DFT results

crystal	symmetry	expt.	method	cell volume per atom [A^3/atom]
Na2GaH5	I41/amd	-	r2SCAN+rVV10	14.2
orthorhombic YAlSi	Cmcm	volume = 19.57 Å³/atom (diffraction)	revTPSS	19.3